First-principles data

Compound & Symmetry & experiment & Method & V/N [Å3/atom] \\
\hline
Y4Pt & No. 122 & - & r2SCAN meta-GGA & 30.6 \\
TiRhZn2 & No. 11 & - & r2SCAN meta-GGA & 14.2 \\
KGdSiS4 & No. 4 & - & r2SCAN+rVV10 & 24.4 \\
TiPt2Ga2 & Pmmn & - & r2SCAN meta-GGA & 16.7 \\
TbCo2Si2 & I4/mmm & volume = 14.82 Å³/atom (diffraction) & r2SCAN meta-GGA & 14.5 \\
LuBiO4 & No. 14 & - & r2SCAN meta-GGA & 13.1 \\
LaRh3In2 & No. 191 & - & r2SCAN meta-GGA & 20.7 \\
RbLiPaBr6 & No. 163 & - & r2SCAN+rVV10 & 36.3 \\
La3IrAg2 & No. 65 & - & r2SCAN meta-GGA & 25.9 \\
CoTi5N6 & No. 12 & - & r2SCAN meta-GGA & 9.4 \\
Rb2DyTmSe4 & No. 10 & - & r2SCAN+rVV10 & 29.6 \\
SrMg2TcN4 & No. 31 & - & r2SCAN meta-GGA & 14.5 \\
LaFeCN & No. 129 & - & r2SCAN meta-GGA & 12.7 \\
Ni6OF11 & No. 1 & - & r2SCAN+U & 11.1 \\
AcPuPO2 & Cmcm & - & r2SCAN meta-GGA & 19.4 \\
Na2MgH4 & No. 142 & - & r2SCAN meta-GGA & 12.1 \\
Fe2AlCl8 & No. 12 & - & r2SCAN+U+rVV10 & 24.9 \\
YbHfP2 & R-3m & - & r2SCAN meta-GGA & 19.8 \\
ScHfIrPd & No. 216 & - & r2SCAN meta-GGA & 17.5 \\
AlPuF6 & No. 225 & - & r2SCAN meta-GGA & 17.2 \\
C5H10N2O2 & No. 14 & volume = 9.00 Å³/atom (296 K, diffraction) & r2SCAN+rVV10 & 8.5 \\
LiBaBiCl6 & No. 149 & - & r2SCAN+rVV10 & 29.4 \\
Ho11In6Ge4 & No. 139 & - & r2SCAN meta-GGA & 25.0 \\
CaGa4Se7 & Pmn21 & - & r2SCAN+rVV10 & 26.5 \\